Calculations on Co3GeSnS2 [R-3m] (spins ferromagnetic) with HSE06 hybrid DFT yield a calculated band gap of 0.00 eV.

With optB88-vdW, we obtain for hexagonal Zn3Ag [P-6m2, hexagonal] (+1.2% (0001) biaxial strain) (remark: doubtful) a near-Fermi-level density of states (DOS, window half-width ≈ 0.2 eV) of 0.236 states/eV per atom, an average electron speed at the Fermi level of 11.56 10⁵ m/s and an E(ε) − E(0) of 1.524 meV/atom.

Calculations on a sheet of Sn2S3Se (on the lattice of Mo2S3Se) with GGA-PBEsol yield a near-Fermi-level density of states (DOS, window half-width ≈ 0.2 eV) of 0.258 states/eV per atom.

With rev-vdW-DF2, we obtain for orthorhombic NbBiPb2O6 [Pmm2, orthorhombic] (pressure: 6 GPa) a calculated band gap of 0.99 eV.

With SevenNet-l3i5+D3(BJ) (machine-learned potential), we obtain for calcite-type nitrate of soda (-0.75% (0001) biaxial strain) an E(ε) − E(0) of 0.283 meV/atom and an avg. in-plane stress (+ = tension) of -0.485 GPa.

With GGA-PBE, we obtain for trigonal ordered Si0.5Ge0.5 [P-3m1, trigonal] (+0.8% (11-20) biaxial strain) an E(ε) − E(0) of 1.443 meV/atom and an avg. in-plane stress (+ = tension) of 1.336 GPa.

With GGA-PBE, we obtain for M'-yttrium orthotantalate [P2/c, monoclinic] (uniaxial strain ∥ [010]: -0.5%) an E(ε) − E(0) of 0.159 meV/atom and a tension-positive uniaxial stress of -0.549 GPa.

With DFT-LDA, we obtain for triclinic tungsten triselenide [P-1, triclinic] a mean atomic volume of 22.0 Å³/atom.

Calculations on monoclinic CuNi [C2/m, monoclinic] with DFT-LDA yield an average electron speed at the Fermi level of 2.404 10⁵ m/s.

With GGA-PBEsol, we obtain for a sheet of GaAsP2 (uniaxial strain of +0.75% parallel to the shortest primitive vector) (remark: doubtful) an E_vac − E_CBM of 5.19 eV.

Calculations on rhombohedral BeSbSe3 [R-3, rhombohedral] with PET-OMAD-S+D3(BJ) (machine-learned potential) (remark: without LO-TO splitting) yield a highest phonon wavenumber at q = 0 (without LO–TO splitting) of 287 1/cm.

Calculations on orthorhombic CdB4Ge [Pmmm, orthorhombic] with GGA-PBE yield a lattice constant a of 3.103 Å, a c-axis length of 5.400 Å, a calculated density of 5.785 g cm⁻³ and a mean nearest-neighbour distance of 2.071 Å.

With HSE06@PBE, we obtain for hexagonal YSeH [P-6m2, hexagonal] (uniaxial strain ∥ [11-20]: +2.4%) a calculated minimum direct band gap of 2.662 eV.

With MACE-MPA-0 (machine-learned potential), we obtain for monoclinic silicon dioxide [Cc, monoclinic] a mean atomic volume of 15.8 Å³/atom. As measured, it has a volume of 14.74 Å³/atom (diffraction).

With GGA-PBE, we obtain for tetragonal AgNaO [I4/mmm, tetragonal] (uniaxial strain ∥ [001]: +2%) a mean atomic volume of 18.1 Å³/atom. In experiments on unstrained AgNaO (I4/mmm), the volume is 17.43 Å³/atom (diffraction).

With SevenNet-l3i5+D3(BJ) (machine-learned potential), we obtain for trigonal Al4As3Bi [P3m1, trigonal] (remark: without LO-TO splitting) a highest phonon wavenumber at q = 0 (without LO–TO splitting) of 345 1/cm.

With HSE06 hybrid DFT, we obtain for a sheet of BiSbS3 a calculated minimum direct band gap of 1.792 eV.

With r2SCAN meta-GGA, we obtain for rhombohedral Al4GaP4As [R3m, rhombohedral] (pressure: 8 GPa) a relative volume change of -7.545 %.

Calculations on Si3Ge5 [Cm] with PBE0 yield a calculated band gap of 1.48 eV.

With r2SCAN meta-GGA, we obtain for MgGa2As2 [Cmmm] a mean atomic volume of 20.5 Å³/atom.

Calculations on Cd3MnS4 [Amm2] with PET-OMat-S (machine-learned potential) yield a minimum optical phonon frequency ω_min at the Γ point (imaginary modes negative) of 37.68 1/cm.

With PET-OMat-S (machine-learned potential), we obtain for fluorite-type Sn2Pt (-0.8% (001) biaxial strain) a minimum optical phonon frequency ω_min at the Γ point (imaginary modes negative) of 116.3 1/cm.

Calculations on trigonal Nb2TaC3 [P-3m1, trigonal] (with the lattice vectors of TaNb2N3) with GGA-PBE yield a near-Fermi-level density of states (DOS, window half-width ≈ 0.2 eV) of 0.327 states/eV per atom.

With LAK, we obtain for hexagonal WZrC2 [P-6m2, hexagonal] a calculated band gap of 0.00 eV.